* Ge2Sn(11-20) surface (P-3m1, trigonal), hydrogen-terminated film, 8.6 Å thick: PBE ionization energy 4.50 eV
* C (R-3m, rhombohedral), sheet, thickness of 3 layers: HSEsol (remark: doubtful) work function 4.41 eV; vs observed: C (graphene): work function = 4.5 eV (monolayer, pristine, undoped)
* NiZnAl4(100) surface (I422, tetragonal), 9.1 Å thin film: LDA (remark: doubtful: it includes the strain energy of another functional's geometry) surface energy 1.32 J/m²
* ordered Hf0.25Zr0.75O2 (I-42m, tetragonal), Y replacing Zr (Y_{Zr}) (site 2 of 2), 16.7% Y doping: LAK net spin moment of the cell 1 μB, largest spin moment on one atom 0.120 μB
* ZrTi2N3 (C2/m, monoclinic): PBEsol computed band gap 0.00 eV
* ordered Hf0.5Ti0.5Si2 (C2/m, monoclinic): PET-MAD-S 1.6 (machine-learned potential) volume 15.2 Å³ per atom
* WMo3S7Se (P3m1, trigonal), neutral S vacancy (V_{S}) (site 2 of 7), vs. pure elements, 48 atoms/cell: SevenNet-0+D3(BJ) (machine-learned potential) formation energy 3.58 eV
* KRb3F2Cl2 (Pm, monoclinic): PBE+D3(BJ) (remark: doubtful) hole mass (harmonic mean over directions) 5.387 m_e
* CoCuSi2(100) surface (Pmn2_1, orthorhombic), 10.2 Å thin film: PBE density of states within about 0.2 eV of the Fermi level 0.460 states/eV per atom
* LiNb2O5(010) surface (Pmmn, orthorhombic), 18.2 Å thin film: PBEsol mean distance to the nearest neighbour 1.913 Å, distance between the film's outermost nuclei 16.77 Å, shortest distance between two atoms 1.834 Å
* ordered Mg0.25Zn0.75O (Cm, monoclinic): MACE-MPA-0 (machine-learned potential) formation energy -1.87 eV per atom
* MnAu2(001) surface (I4/mmm, tetragonal), 8.7 Å thin film: PBE computed band gap 0.00 eV
* orthorhombic tridymite (SiO2) (C222_1, orthorhombic), (110) surface plane, 13.2 Å thin film: PBE ionization energy 6.51 eV; vs observed: SiO2 (amorphous): ionisation energy = 9.4 eV
* marcasite FeTe2 (Pnnm), (001) surface, 7.7 Å film: PBE (remark: doubtful: it includes the strain energy of another functional's geometry) surface energy 1.20 J/m²
* CsPbI2Br perovskite (P4/mmm, tetragonal): LDA electron effective mass 0.17 electron masses
* BaSrRuO4 (I4mm, tetragonal): PBE density of states within about 0.4 eV of the Fermi level 0.526 states/eV per atom
* rock-salt SrSe (Fm-3m), (110) surface, 13.2 Å film: PBE0@PBE electron affinity 1.69 eV; vs observed: SrSe (Fm-3m): electron affinity = 1.77 eV (temperature dependence of conductivity and thermionic emission)
* ZnS (Cm): vdW-DF-cx computed widest gap near the Fermi level 2.454 eV, computed gap between filled and empty levels 2.454 eV; vs observed: ZnS (phase not stated): band gap = 3.8 eV (298 K)
* MoTe2, sheet: PBE electron affinity 3.81 eV
* Ru2ZnSi (P4/mmm), (110) surface, 8.2 Å film: PBEsol work function 4.82 eV
* GeSi2 (P3m1), (11-20) surface, 7.8 Å film, hydrogen-capped: PBEsol surface energy relative to the bulk and H2 molecules 0.218 J/m²
* Si2CGe(11-20) surface (R3m, rhombohedral), 10.1 Å thin film: RPBE (remark: doubtful: it includes the strain energy of another functional's geometry) surface energy 0.09 J/m²
* GdYBr6 (C2, monoclinic), sheet, thickness of 2 layers: PBE+D3(BJ) cleavage energy 0.18 J/m²
* TiPbS2Se2 (P3m1), Nb substituting for Pb, 1 in 4: rev-vdW-DF2 lattice constant a 3.668 Å, mean distance from the doped site to its 6 nearest neighbours 2.540 Å, change in volume per atom -0.026 %
* Hf3NbN4 (C2/m, monoclinic): PBEsol formation energy -1.81 eV per atom
* Ti5AlI2 (I4/mmm), sheet, 2 layers: PBE+D3(BJ) work function 3.81 eV
* wurtzite BeSe (P63mc), (11-20) surface, 11.0 Å film: PBE computed smallest direct gap 3.126 eV; vs observed: bulk BeSe (zincblende, F-43m): smallest direct gap = 5.5 eV (direct gap at zone centre)
* 2H-AlP(10-10) surface, 6.7 Å thin film: PBEsol ionization energy 5.76 eV
* RuTe2, (010) film, about 13 Å thick: rev-vdW-DF2 work function 4.79 eV
* Hf3ZrO8 (Amm2), neutral O vacancy (site 5 of 6), 24-atom cell: PBE0@PBE computed widest gap near the Fermi level 3.599 eV, computed gap between filled and empty levels 3.006 eV
* ordered Sn0.75Si0.25C (P-43m, cubic), neutral C vacancy (V_{C}), simulation box of 32 atoms: PBEsol mean outward shift of the defect site's first shell of neighbours -0.051 Å, largest shift of a host atom 0.135 Å
* TaNb5O15 (P1): r2SCAN mean distance from Nb to its 5 nearest neighbours 1.974 Å